First-principles data

In5NP2As2 (R3m)
functional: PBEsol
formation energy: -0.03 eV/atom

SnSi3C4 (P-43m), +1% [111] uniaxial strain
functional: PET-MAD-S 1.6 (machine-learned potential)
remark: without LO-TO splitting
highest zone-center phonon frequency: 825 cm-1

SnGeSi2O8 (Imm2)
functional: PBEsol
formation energy: -2.20 eV/atom

InGaAl2Se6 (Cm)
functional: LDA
calculated smallest direct gap: 1.254 eV

Hf2NbCN2 (Imm2)
functional: PBEsol
density: 11.98 g/cm³
mean distance to the nearest neighbour: 2.220 Å
lattice constant a: 3.175 Å
lattice constant b: 4.483 Å
lattice constant c: 9.542 Å
mean distance from the Hf site to its 6 nearest neighbours: 2.241 Å

wurtzite CdS
functional: MACE-MPA-0 (machine-learned potential)
remark: doubtful: it includes the strain energy of another functional's geometry
formation energy: -0.64 eV/atom
experiment: formation enthalpy -162 kJ/mol (α (hexagonal), 298 K)

L12 Fe3Al, spin-restricted
functional: LDA
remark: doubtful: it includes the strain energy of another functional's geometry
energy relative to the ferromagnetic start: 367.6 meV per Fe atom

PbCdH4 (P4/mmm), at p = 4 GPa
functional: LDA
volume: 11.1 Å³/atom

Mn2Co4SnSb (R-3m)
functional: LDA
formation energy: -0.04 eV/atom

Ge2Sb2Te5 (Cm), -1.2% [010] uniaxial strain
functional: PBEsol
longest distance from Ge to its first shell of neighbours: 3.199 Å
mean transverse strain: 0.069 %

Pt, biaxial ε∥ = -0.5%, (001) plane
functional: rev-vdW-DF2
density of states within about 0.2 eV of the Fermi level: 1.836 states/eV per atom
mean Fermi velocity: 4.161 10⁵ m/s
energy relative to the unstrained cell: 0.447 meV/atom
mean in-plane stress, positive in tension: -1.178 GPa

NiWMo2 (Cmm2), +1.6% [100] uniaxial strain
functional: EAM (force field)
remark: doubtful: it relaxed to a cell whose proportions differ from the given one's by over 8%
volume: 15.0 Å³/atom

Al8As7Sb (Pm), +2.4% axial strain along [010] at fixed cross-section
functional: r2SCAN
mean distance to the nearest neighbour: 2.482 Å
shortest distance from Sb to its first shell of neighbours: 2.618 Å
longest distance from Sb to its first shell of neighbours: 2.649 Å

RbH (Fm-3m), at the lattice parameters of KH
functional: r2SCAN
hole mass (harmonic mean over directions): 0.772 m_e

ZrTiO4 (P-4m2)
functional: HSE03
calculated band gap: 3.72 eV
experiment: ZrTiO4 (alloy, Pbcn): band gap 3.65 eV (diffuse reflectance at room temperature)

WSnS2Se2 (P3m1)
functional: PBE
density of states within about 0.2 eV of the Fermi level: 0.228 states/eV per atom